Simulation summary

MACE-MPA-0 (machine-learned potential) gives trigonal PdNi2 (space group P-3m1) a lowest optical phonon at the zone centre (negative if imaginary) of 97.18 cm⁻¹. DFT-r2SCAN predicts that tetragonal CuGa2Te4 (space group I-42m) (starting space group Fmm2) has an elastic constant C33 of 52.05 GPa, an elastic constant C44 of 23.53 GPa, a Poisson's ratio (Hill average) of 0.291, a longitudinal speed of sound in a polycrystal of 3.189 km/s, a transverse speed of sound in a polycrystal of 1.732 km/s and an elastic Debye temperature of 186.3 K. r2SCAN+D3(BJ) predicts that hexagonal HgO (remark: doubtful: two programs disagree under rev-vdW-DF2) has a volume of 16 Å³ per atom. Measurements on HgO (Imm2) find a volume of 16.13 Å³/atom (diffraction). DFT-PBEsol gives tetragonal Ni4Cu3 (space group I4/mmm) a lowest optical phonon at the zone centre (negative if imaginary) of 87.62 cm⁻¹. DFT (LDA) predicts that Sn2S3Te (space group P3m1) (+1.5% uniaxial strain along [1-100]) has a density of states within about 0.2 eV of the Fermi level of 0.254 states/eV per atom. DFT-r2SCAN gives Ti2VMo2 (space group R-3m) (at 2 GPa) a density of states within about 0.2 eV of the Fermi level of 1.223 states/eV per atom. PBEsol+D3(BJ) predicts that orthorhombic AuIn (space group Pnma) ([100] axis strained uniaxially by +3.6%) has a density of states within about 0.2 eV of the Fermi level of 0.317 states/eV per atom. DFT-r2SCAN gives rhombohedral YInCO (space group R-3m) a bulk modulus of 137 GPa. DFT-PBEsol gives Ga5N2P2Sb (space group R3m) an energy of formation of -0.1 eV per atom. DFT-r2SCAN predicts that PbZn4S5 (space group I-4m2) has an energy of formation of -0.8 eV per atom. HISS predicts that orthorhombic Ta2Se5 (space group Pmmn) has a theoretical smallest direct gap of 1.866 eV. DFT-PBEsol predicts that thiogallate-type CdAl2Se4 has a volume of 25 Å³ per atom. As measured, it has a volume of 25.20 Å³/atom (diffraction). mBEEF gives tetragonal UPAs (space group P4/nmm) a density of states within about 0.2 eV of the Fermi level of 1.508 states/eV per atom, a spin polarisation near the Fermi level of 81.63 % and a largest spin moment on one atom of 1.694 μB. DFT (LDA) gives GeH3Cl (space group Cmc21) (-2% biaxial strain in the (001) plane) a volume of 13 Å³ per atom. DFT-r2SCAN gives tetragonal CdZrN2 (space group I4_1/amd) ([001] axis strained uniaxially by +1%) an energy relative to the unstrained cell of 0.410 meV/atom and a uniaxial stress, positive in tension of 1.154 GPa. WC predicts that cubic Ti3Ag (space group Pm-3m) has a theoretical band gap of 0.0 eV.